tetragonal NpOCl4 (I4/m, no. 87) | r2SCAN+rVV10 | cell volume per atom 25.9 Å3/atom
LiMn2O4 (P2/m) | r2SCAN+U | cell volume per atom 10.2 Å3/atom [experiment: LiMn2O4 (Fd-3m): volume 10.03 Å³/atom (diffraction)]
hexagonal erbium vanadium boride (Er3V2B10) (P6/mmm, no. 191) | PBE (remark: 4f levels left out) | calculated bandgap energy 0.00 eV
hexagonal cesium vanadium iodide (CsVI3) (P63/mmc, no. 194) | r2SCAN+U | largest site-resolved magnetic moment 2.68 μB | μ_0M_s 0.00 T | energy gain of the FM state over the most stable alternative spin configuration -51 meV per magnetic atom [experiment: ordered moment 1.64 μB (for V, extrapolated to 0 K, by neutron scattering)]
trigonal cesium copper sulfide (CsCu3S2) (P-3m1, no. 164) | PBE | cell volume per atom 28.6 Å3/atom
tetragonal CsH4BO4 (I-4, no. 82) | PBE | ΔEf -1.50 eV per atom
RbCuCrF6 (Pnma) | r2SCAN+rVV10 | ΔEf -2.75 eV per atom
tetragonal terbium oxyhydroxide | r2SCAN (remark: 4f moments left out) | magnetic moment per atom 0.00 μ_B/atom
Pd2Sn (P-62m) | PBE | calculated bandgap energy 0.00 eV [experiment: Pd2Sn (C37, Pnma): band gap 0 eV (a metal, no gap)]
PdP3 (Im-3), compare: mixture | LDA | LDA equilibrium volume 16.36 Å3/atom | energy of formation ΔEf (DFT-LDA) -0.370 eV per atom
orthorhombic titanium platinum arsenide (TiPtAs) (Pnma, no. 62) | r2SCAN | bulk elastic modulus 168 GPa
rhombohedral ordered Sb2Te1.5Se1.5 (R3m, no. 160) | r2SCAN+rVV10 | calculated bandgap energy 0.26 eV [experiment: Sb2Te1.5Se1.5 (alloy): optical gap 0.09 eV (optical properties)]
monoclinic Mn3Ga4Si3N10 (C2, no. 5) | r2SCAN | largest site-resolved magnetic moment 3.78 μB | μ_0M_s 0.00 T | energy gain of the FM state over the most stable alternative spin configuration -296 meV per magnetic atom
tetragonal sodium copper selenide (Na4Cu2Se3) (I4/mmm, no. 139) | HSE06 | calculated minimum direct band gap 1.45 eV | density 3.79 g/cm³ | energy relative to the most stable decomposition products 108 meV/atom
monoclinic Y-Ni-Pt compound Y4NiPt3 (Pm, no. 6) | r2SCAN | cell volume per atom 21.6 Å3/atom
Rb2PdI2Br4 (I4/mmm) | PBE | cell volume per atom 36.4 Å3/atom [experiment: volume 35.45 Å³/atom (diffraction)]
hexagonal Na3CuSeCl2 (P63/mmc, no. 194) | r2SCAN+rVV10 | magnetic moment per atom 0.00 μ_B/atom
ScTiNi2 (Fm-3m) | r2SCAN | density 6.05 g/cm³ | cohesive energy Ec 4.87 eV per atom | density of states at the Fermi level 0.92 per eV per atom
cubic thallium gold telluride (TlAuTe) (P213, no. 198) | PBEsol | calculated bandgap energy 0.54 eV
orthorhombic Li3AsSe4 (Pmn21, no. 31) | HSE06 | calculated minimum direct band gap 2.46 eV
B2S3 (Cc) | r2SCAN | cell volume per atom 14.1 Å3/atom [experiment: B2S3 (P21/c): volume 20.04 Å³/atom (diffraction)]
LiBaPdSi (P4/nmm) | r2SCAN | magnetic moment per atom 0.00 μ_B/atom
MgS (P42/mnm) | r2SCAN | magnetic moment per atom 0.00 μ_B/atom
LaGa2 (P6/mmm) | anisotropic Eliashberg theory in r2SCAN | anisotropic Eliashberg Tc (r2SCAN) 2.6 K